Calculated properties

r2SCAN+rVV10 predicts that Li2PdCl6 (P-31m) has a net spin moment of 0.0 μB/atom.

r2SCAN+D4 gives AcGeTe$_6$ (#8) (wavelength: 633, thickness: 10) a smallest eigenvalue of the plasma frequency tensor of 0.70 eV, a reflectance R at λ = 633 nm of 53 %, a plasmonic FOM (−Re ε/Im ε) at 633 nm of 0.55, a perceptual lightness L* of 74, a color coordinate a* of 6 and a CIELAB b* of 4.

r2SCAN, of the electrons alone, at long wavelengths predicts that CsClO3 (R3m) has an index of refraction of 1.560 and an optical birefringence of 0.101. In experiments on it, the refractive index is 1.508 (powder, at 589 nm, along c, grain immersion in white light).

r2SCAN+rVV10 gives KF$_3$ (#166) a formation energy per atom of -1.6 eV per atom.

DFT-PBEsol gives TiNbRu2 (Pm-3m) a net spin moment of 0.0 μB/atom.

DFT-r2SCAN predicts that C14 VBe$_2$ has a hyperbolic bandwidth of 0.00 eV, a chroma of 3, a perceptual lightness L* of 81, a color coordinate a* of -2, a CIELAB b* of 2 and a smallest eigenvalue of the plasma frequency tensor of 2.81 eV.

DFT-r2SCAN gives Li$_{25}$Lu$_6$Ir$_5$ (#123) a formation energy per atom of -0.3 eV per atom.

DFT-r2SCAN gives AgNbO3 (Pm-3m) a net spin moment of 0.0 μB/atom.

r2SCAN+rVV10 predicts that RbAuI$_3$ (#12) has a splitting between the top two valence bands at the VBM of 0.44 eV, a smallest splitting between the lowest and next conduction bands near the conduction band minimum of 2.41 eV and a minimum splitting between the top two valence bands near the VBM of 0.25 eV.

DFT-r2SCAN gives LiBaIn$_2$P$_3$ (#194) a ρ$_{calc}$ of 4.39 g/cm^3, an energy relative to the most stable decomposition products of 181 meV/atom, a cohesive energy of 3.25 eV per atom and a DOS at E$_F$ of 0.03 per eV per atom.

r2SCAN+rVV10 gives Li$_4$IrH$_4$ (#87) a cell volume per atom of 9 Å³/atom.

DFT-r2SCAN predicts that Hf$_3$CS$_2$ (#166) has a cell volume per atom of 16 Å³/atom.

DFT-r2SCAN predicts that AsO2 (Pnma) has a formation energy per atom of -1.2 eV per atom. Experimentally, As2O4 (phase not stated) has a formation enthalpy of -189.7 kcal/mol (298 K).

r2SCAN, of the electrons alone, at long wavelengths predicts that CsLuGeO4 (Pna21) has an index of refraction of 1.651 and an optical birefringence of 0.016.

DFT-PBEsol predicts that AuGaTe$_2$ (#122) has a cell volume per atom of 30 Å³/atom.

DFT-HSE06 predicts that Rb$_2$TlInF$_6$ (#87) has a computed energy gap of 5.3 eV.

an optimally tuned hybrid (PBE-based) predicts that HgTe$_2$O$_5$ (#4) has a tuned short-range exact-exchange admixture of 22.8 % and a spread of the Wannier function used for tuning of 1.01 Å².

DFT-HSE06 predicts that NdVO4 (I41/amd) (remark: 4f levels left out) has a computed E$_g$^dir of 4.52 eV. As measured, it has an optical gap of 3.72 eV (zircon, single crystal, 298 K, direct, optical absorption).

Boltzmann equation in r2SCAN+rVV10 gives LaThN$_2$I (#107) (temperature: 300) an average κ$_L$ at 300 K (BTE, r2SCAN) of 6.55 W/mK.

DFT-HSE06 gives TbRu2Sb (Fm-3m) (remark: 4f levels left out) a computed energy gap of 0.2 eV.

r2SCANh predicts that LiCrSn$_2$Se$_6$ (#12) has a r2SCANh band gap of 1.32 eV and a ΔE$_g$ (smallest vertical gap minus band gap, r²SCANh) of 0.00 eV.

DFT-r2SCAN gives Ra$_2$PdH$_4$ (#164) a formation energy per atom of -0.4 eV per atom.

DFT-HSE06 predicts that LiTaO$_3$ (#167) has a net spin moment of 0.0 μB/atom.

DFT-r2SCAN gives CaAg$_2$Ge$_2$ (#139) a ρ$_{calc}$ of 6.54 g/cm^3, an energy relative to the most stable decomposition products of 15 meV/atom, a cohesive energy of 3.44 eV per atom and a DOS at E$_F$ of 0.27 per eV per atom.

DFT-r2SCAN predicts that Y$_2$NiC$_2$ (#139) has a cell volume per atom of 16 Å³/atom.

r2SCAN+rVV10 gives K$_2$MgCl$_4$ (#139) a ρ$_{calc}$ of 2.18 g/cm^3, an energy relative to the most stable decomposition products of 14 meV/atom and a cohesive energy of 3.55 eV per atom.

DFT-r2SCAN predicts that Na$_3$AsS$_4$ (#114) has a formation energy per atom of -0.9 eV per atom.

rev-vdW-DF2 predicts that Ba$_3$GeSeS$_4$ (#160) has a cell volume per atom of 30 Å³/atom.

DFT-r2SCAN predicts that MoBe$_4$C$_3$ (#166) has a formation energy per atom of -0.2 eV per atom.

r2SCAN, from the optical spectrum gives Pd$_2$Sn (#62) a Drude plasma frequency of 4.97 eV.

r2SCAN+rVV10 gives ZnP$_5$S$_3$ (#2) a ρ$_{calc}$ of 2.69 g/cm^3, an energy relative to the most stable decomposition products of 39 meV/atom and a cohesive energy of 3.44 eV per atom.

r2SCAN+rVV10 gives K2LiP (Cmcm) a formation energy per atom of -0.5 eV per atom.